First-principles data

According to MACE-MPA-0 (machine-learned potential), In5GaAs6 [Cm] (+2.4% biaxial strain in the (001) plane) has a strain energy Es of 10.41 meV atom⁻¹ and a mean in-plane stress σ∥ (positive = tensile) of 2.340 GPa. At the PBE0@PBE level, a freestanding sheet of ordered W₀.₅Mo₀.₅Te₂ shows a VBM depth below vacuum of 5.3 eV. At the rigid-ion Morse (force field) level, ordered Sn₀.₂₅Si₀.₇₅O₂ [C2, #5] shows a Voigt–Reuss–Hill shear modulus of 21.71 GPa and a Hill-averaged Young's modulus of 37.75 GPa. At the GGA-PBEsol level, SnSiC2 [R3m] shows a lowest q = 0 optical phonon frequency ν_opt (minus sign if imaginary) of 167.0 cm^-1. According to GGA-PBE, K₄ZnCSe [R3m, #160] (-3% biaxial strain in the (0001) plane) has a strain energy Es of 7.147 meV atom⁻¹ and a mean in-plane stress σ∥ (positive = tensile) of -1.263 GPa. According to GGA-PBEsol, ordered NiSi₀.₂₅Ge₀.₇₅ [Pm, #6] (+1% biaxial strain in the (100) plane) has a longest Ge bond length in the first coordination shell of 2.809 Å and a lattice strain Δd/d0 of the (100) planes of -0.921 %. As measured, LuAuSn (F-43m) at ambient pressure has a volume of 23.58 Å³/atom (diffraction). According to GGA-PBEsol, MgAgAs-type LuAuSn (at 3 GPa) has a mean atomic volume of 23 Å³ per atom. At the GGA-PBE level, ordered Sc₀.₈In₀.₂N [I4/mmm, #139] (+1.5% biaxial strain in the (001) plane) shows a mean atomic volume of 12 Å³ per atom.